Computed values

compound & space group & system & observed & method & result \\
\hline
pre-perovskite PbTiO3 & I4/m & - & - & GGA-PBE & effective mass of electrons 1.09 m₀ \\
Co$_{3}$NiSiPb & P3m1 & - & - & GGA-PBE & average DOS within approximately ±0.2 eV of the Fermi level 1.180 states/eV per atom; spin polarization near the Fermi level -46.78 %; largest single-site spin moment (m$_{max}$) 0.906 μ_B \\
LiScS2 & R-3m & -1% biaxial strain in the (0001) plane & - & r2SCAN meta-GGA & lowest optical phonon frequency at Γ (imaginary shown as negative) 186.7 cm⁻¹ \\
SrFe$_{2}$ZrO$_{6}$ & P4/mmm & at 6 GPa & - & DFT-LDA & average DOS within approximately ±0.2 eV of the Fermi level 0.559 states/eV per atom; spin polarization near the Fermi level -60.14 %; largest single-site spin moment (m$_{max}$) 1.308 μ_B \\
SrTiO$_{3}$ & Amm2 & at 1.5 GPa & SrTiO3 (Pm-3m) at ambient pressure: volume 11.91 Å³/atom (diffraction) & GGA-PBEsol & mean atomic volume 11.7 Å³/atom \\
WC-type CrC & - & -1% biaxial strain in the (0001) plane & - & GGA-PBEsol & cell length a 2.645 Å; cell parameter along the c axis 2.615 Å; crystal density 6.705 g cm⁻³; average nearest-neighbor distance ⟨d$_{NN}$⟩ 2.011 Å; smallest first-neighbour distance of chromium 2.011 Å; longest Cr bond length in the first coordination shell 2.011 Å \\
Mn3CuAu2Sn2 & Amm2 & +2% uniaxial strain along [100] & - & GGA-PBE & average DOS within approximately ±0.2 eV of the Fermi level 0.779 states/eV per atom; spin polarization near the Fermi level -45.20 %; largest single-site spin moment (m$_{max}$) 3.441 μ_B; E$_{strain}$ 1.544 meV per atom; uniaxial tensile stress (negative in compression) 1.341 GPa \\
PtSe$_{2}$ & - & ultrathin sheet & - & revPBE & calculated E$_{g}$^dir 1.534 eV \\